formula, space group, system, method, volume [Å³/atom], expt.
Fe₅Co₂ intermetallic, #69, +0.8% (001) biaxial strain, DFT-PBEsol, 11.1, -
Tl₂LaLuS₄ (thallium lanthanum lutetium sulfide), #12, -, DFT-PBE, 27.7, -
Sn, Pm-3m, -, DFT (LDA), 27.0, "Sn (I41/amd): volume 27.06 Å³/atom (298 K, diffraction)"
stannite Cu₂CdSnS₄, #121, +2.4% (001) biaxial strain, DFT-PBEsol, 21.1, -
Mg₃B₂O₆, #58, -3% (010) biaxial strain, DFT-PBEsol, 8.9, unstrained Mg3B2O6 (Pnnm): volume 9.29 Å³/atom (diffraction)
ZnO (zinc oxide), #136, -, DFT (LDA), 12.0, ZnO (P63mc): volume 11.80 Å³/atom (diffraction)
Mg₅Cd₃S₈ (magnesium cadmium sulfide), #16, -, WC, 23.6, -
B₂AsSb, #156, -, DFT-PBEsol, 15.8, -
In₂Si₂O₇, #12, -, DFT-PBEsol, 12.0, "volume 11.89 Å³/atom (300 K, diffraction)"
W₂Mo₂Se₃Te₅, #6, +1.5% (001) biaxial strain, PBE+D3(BJ), 23.4, -
Cu₃Au₅ intermetallic, #139, -1.6% [110] uniaxial strain, EAM (force field), 14.6, -
Pb₃Zn₃S₂Se₄, #99, -, PET-MAD-S 1.6 (machine-learned potential), 24.5, -
CuTe (copper telluride), #225, -, DFT (LDA), 19.6, CuTe (Pmmn): volume 21.37 Å³/atom (diffraction)
Ti₂SiGe, #12, -1% (001) biaxial strain, DFT-r2SCAN, 15.1, -
Nb₆CN₂, #164, -, DFT-PBEsol, 13.5, -
Sr₂TiSnO₆ (strontium titanium tin oxide), #87, -, SevenNet-l3i5+D3(BJ) (machine-learned potential), 12.7, -
GeSi9, R3m, -, PET-OMAD-S (machine-learned potential), 20.3, -
LaCuNCl, #160, -, DFT-PBE, 23.4, -
Ga₂TeSe, #187, -2.4% (0001) biaxial strain, PBE+D3(BJ), 26.3, -
Ga2AsSb, P3m1, -, PET-MAD-S 1.6 (machine-learned potential), 25.9, -
CaVO3, Cmcm, -, DFT-r2SCAN, 16.8, -
InAl2N3, Cc, -, DFT-PBEsol, 11.9, -
K2NiF4-type Sr₂SnO₄, #139, +0.5% (001) biaxial strain, CHGNet 0.3.0 (machine-learned potential), 15.5, -
IrNiSi₂ (iridium nickel silicide), #31, -, DFT-r2SCAN, 13.3, -